1. In4AlP4Sb (Imm2), at 1 GPa: r2SCAN meta-GGA median photon energy hν for optical transitions 4.328 eV
2. D0a MoNi$_3$: DFT (PBEsol) volume 11.4 Å³ per atom [experiment: volume = 11.90 Å³/atom (diffraction)]
3. monoclinic Al$_2$Se$_3$S$_2$ (Cm), on the lattice of Ga2Se3S2: mTASK calculated energy band gap 2.78 eV
4. orthorhombic InAl$_4$P$_4$Sb (Imm2): r2SCAN meta-GGA E$_f$ -0.54 eV/atom
5. orthorhombic Fe$_5$Sn$_2$Si (Cmmm): PET-OMat-S (machine-learned potential) (remark: not the ground state) volume 13.4 Å³ per atom
6. monoclinic Cd$_4$HgS$_4$Te (Cm): SevenNet-0+D3(BJ) (machine-learned potential) (remark: without LO-TO splitting) highest optical phonon frequency at Γ 274 cm-1
7. trigonal ZrSiC$_2$ (P3m1), +1.5% biaxial strain in the (0001) plane: r2SCAN meta-GGA average electron effective mass 0.35 m₀
8. LaLuP2 (P4/mmm): r2SCAN meta-GGA a-axis length 4.124 Å, c-axis lattice parameter 5.814 Å, ρ$_{calc}$ 6.312 g/cm^3, ⟨d$_{NN}$⟩ 2.907 Å
9. hexagonal YRu$_3$AlSn (P$\bar{6}$m2): DFT-LDA density of electronic states g(E) within roughly 0.4 eV on either side of the Fermi level 1.132 states/eV per atom
10. monoclinic Y$_2$C$_3$N$_6$ (C2/m): DFT (PBEsol) E$_f$ -0.85 eV/atom
11. tetragonal Ta$_2$TiWCo$_8$ (P$\bar{4}$m2), at 6 GPa: LAK (remark: doubtful) density of electronic states g(E) within roughly 0.4 eV on either side of the Fermi level 0.883 states/eV per atom, spin polarization near the Fermi level -3.99 %, max. atomic spin moment m$_s$ 1.674 μB
12. tetragonal BaAuSn$_3$ (I4mm), -1% biaxial strain in the (001) plane: MACE-MPA-0 (machine-learned potential) volume 29.6 Å³ per atom [experiment: unstrained BaAuSn3 (I4mm): volume = 27.75 Å³/atom (293 K, diffraction)]
13. tetragonal Sr$_2$Rh$_2$GeSi (P4mm): DFT-LDA (remark: doubtful: it relaxed to a cell whose proportions differ from the given one's by over 8%) volume 22.3 Å³ per atom
14. tetragonal Ca$_3$AsBrCl$_2$ (P4/mmm): BEEF-vdW elastic Debye temperature θ$_D$ 313.9 K
15. tetragonal La$_3$Mg$_4$Lu (P4/mmm), +2.25% biaxial strain in the (001) plane: MACE-MPA-0 (machine-learned potential) strain energy per atom 4.491 meV/atom, average in-plane stress (σ$_{xx}$ + σ$_{yy}$)/2 (tensile > 0) 1.107 GPa
16. rhombohedral Ta$_7$Cu$_6$ (R$\bar{3}$m): DFT (PBEsol) density of electronic states g(E) within roughly 0.4 eV on either side of the Fermi level 0.771 states/eV per atom